At the PBEsol level, Ti6AlGeH2 in Fm-3m, #225 shows a ΔHf of -0.5 eV per atom. At the r²SCAN+rVV10 level, InGeTe in R-3m shows a ΔHf of -0.3 eV per atom. At the r²SCAN level, ThCoP in P63/mmc, #194 shows a ΔHf of -1.1 eV per atom. According to r²SCAN+rVV10, Bi2Th3O7Se2 in R-3m, #166 has a ΔHf of -3.0 eV per atom. At the HSEsol level, silver antimony diselenide in P-3m1, #164 shows a ΔHf of -0.2 eV per atom. In experiments on AgSbSe2 (Fm-3m), the formation enthalpy is -91 kJ/mol, or -0.236 eV/atom (298 K, EMF). At the r²SCAN level, Nb2BP in P63/mmc shows a ΔHf of -0.9 eV per atom. At the r²SCAN level, VWRe2B4 in Pmm2, #25 shows a ΔHf of -0.4 eV per atom. According to r²SCAN+rVV10, Li2PtAs2 in P21/c has a ΔHf of -0.7 eV per atom. According to r²SCAN, Li17PO7 in I4mm, #107 has a ΔHf of -1.6 eV per atom. According to HSE06+D3, Tl5Se2I in I4/mcm, #140 has a ΔHf of -0.5 eV per atom. Experiment gives Tl5Se2I (I4/mcm) a formation enthalpy of -345.3 kJ/mol (298 K, EMF). At the r²SCAN level, LiAc2TaO6 in R-3, #148 shows a ΔHf of -3.4 eV per atom. According to r²SCAN+rVV10, RhPtAg2Cd4 in P4/mmm, #123 has a ΔHf of -0.2 eV per atom. At the r²SCAN level, Na2CuSiO4 in P42/m, #84 shows a ΔHf of -2.0 eV per atom. At the PBE level, Ba2SrMoO6 in I4/m (no spin) shows a ΔHf of -2.6 eV per atom. At the PBE level, C15 Laves phase CeIr2 (no spin) shows a ΔHf of -0.8 eV per atom. According to r²SCAN, PdCuAuZn in P4/nmm, #129 has a ΔHf of -0.3 eV per atom. At the r²SCAN+rVV10 level, PbAlF5 in Cmmm, #65 shows a ΔHf of -3.2 eV per atom. At the r²SCAN+U level, K2WF7 in P21, #4 shows a ΔHf of -3.0 eV per atom. At the PBE level, CsScBr4 in I41/a shows a ΔHf of -1.8 eV per atom. At the r²SCAN level, spinel magnesium scandium selenide in Fd-3m, #227 shows a ΔHf of -1.8 eV per atom. According to r²SCAN+rVV10, Sn(IO3)4 in P-1 has a ΔHf of -0.6 eV per atom. According to r²SCAN+rVV10, CsAgTe2 in P4/nmm, #129 has a ΔHf of -0.6 eV per atom. According to r²SCAN, Pt2Al3 in P-3m1, #164 (no spin) has a ΔHf of -1.1 eV per atom. Measurements on Pt2Al3 (P-3m1) find a formation enthalpy of -475 kJ/mol (quoted from the de Boer and Pretorius compilations). At the PBE level, TlCrICl2 in I4/m shows a ΔHf of -0.9 eV per atom. At the r²SCAN+U level, SrMnCl4 in I41/a, #88 shows a ΔHf of -2.2 eV per atom. According to r²SCAN+U, K2Fe6O9 in P-1, #2 has a ΔHf of -1.6 eV per atom. At the r²SCAN level, Hg2As3Cl in C2/c, #15 shows a ΔHf of -0.3 eV per atom. According to r²SCAN+rVV10, Bi2HfO2(O2)Se in Pc, #7 has a ΔHf of -1.6 eV per atom. According to r²SCAN+U, Li6NiCl8 in Fm-3m, #225 has a ΔHf of -1.9 eV per atom. At the r²SCAN level, Pt4Sb5As3 in R3, #146 shows a ΔHf of -0.5 eV per atom. According to r²SCANh, NaMgAs in P4/nmm, #129 has a ΔHf of -0.8 eV per atom. At the PBE level, SnF3 in Fm-3m, #225 shows a ΔHf of -2.4 eV per atom.